Calculated properties

crystal & space group & case & functional & remark & highest zone-center phonon frequency [cm-1] & measured \\
\hline
In$_2$Ga$_3$P$_4$As & R3m & - & DFT (r2SCAN) & without LO-TO splitting & 370 & - \\
TaW$_2$N$_3$ & R32 & - & DFT (PBEsol) & without LO-TO splitting & 559 & - \\
anti-CdI2-type Ti$_2$O & - & +2% uniaxial strain along [1-100] & PBEsol+U & without LO-TO splitting & 473 & - \\
La$_2$AgIn$_3$ & P3m1 & at 1.5 GPa & DFT (r2SCAN) & without LO-TO splitting & 159 & - \\
PtAg$_5$ & Cmmm & - & hybrid DFT (HSE06) & without LO-TO splitting & 166 & - \\
Ag$_2$ZnHfTe$_4$ & I-4 & - & SevenNet-l3i5 (machine-learned potential) & without LO-TO splitting & 166 & - \\
SbSO$_3$F & P2$_1$/m & - & SevenNet-l3i5 (machine-learned potential) & without LO-TO splitting & 946 & - \\
MgPbZnSe$_3$ & P3m1 & - & hybrid DFT (HSE06) & without LO-TO splitting & 283 & - \\
Rb2ScGaBr6 & R-3 & - & hybrid DFT (HSE06) & without LO-TO splitting & 225 & - \\
ordered K$_{0.75}$Rb$_{0.25}$F & Cmmm & - & PET-MAD-S 1.6+D3(BJ) (machine-learned potential) & without LO-TO splitting & 276 & - \\
Ag5Al & P4/mmm & +1.5% uniaxial strain along [100] & EAM (force field) & without LO-TO splitting & 243 & - \\
Zn2InSb2 & P-3m1 & - & PET-OMat-S (machine-learned potential) & without LO-TO splitting & 142 & - \\
BeHgZnS$_3$ & Imm2 & +1.5% biaxial strain in the (100) plane & DFT (r2SCAN) & without LO-TO splitting & 533 & - \\
ZrO2 & Pbca & on the lattice of SnO2 & DFT (PBEsol) & without LO-TO splitting & 818 & unstrained ZrO2 (monoclinic, P21/c): highest zone-centre phonon = 753 cm⁻¹ (powder, Raman spectroscopy) \\
K$_2$Pd$_3$Se$_4$ & Fmmm & - & hybrid DFT (HSE06) & without LO-TO splitting & 257 & - \\
ordered Sn$_{2.5}$Ge$_{1.5}$C & R3m & at 4 GPa & DFT (PBEsol) & without LO-TO splitting & 562 & - \\
monoclinic NiWO$_4$ & - & +3% biaxial strain in the (100) plane & HISS & not the ground state; without LO-TO splitting & 938 & unstrained NiWO4 (monoclinic wolframite, P2/c): highest zone-centre phonon = 892 cm⁻¹ (single crystal, 300 K, polarized Raman scattering) \\
ZrV$_3$C$_4$ & Pmm2 & on the lattice of TiV3C4 & DFT (PBEsol) & without LO-TO splitting & 765 & - \\
Mn$_3$Co & Pmmm & - & SevenNet-0 (machine-learned potential) & without LO-TO splitting & 266 & - \\
SnSiC & P-3m1 & +3% uniaxial strain along [1-100], other dimensions held & hybrid DFT (HSE06) & without LO-TO splitting & 877 & - \\
BaIrGe2 & R-3m & - & DFT (LDA) & without LO-TO splitting & 196 & - \\
Ta2Co2Ir3Rh & Fmmm & - & DFT (PBEsol) & without LO-TO splitting & 253 & - \\
ordered AlAs$_{0.5}$Sb$_{0.5}$ & R3m & - & DFT (r2SCAN) & without LO-TO splitting & 369 & - \\
PbSnS$_2$ & R-3m & +1.5% biaxial strain in the (0001) plane & DFT (PBEsol) & without LO-TO splitting & 224 & - \\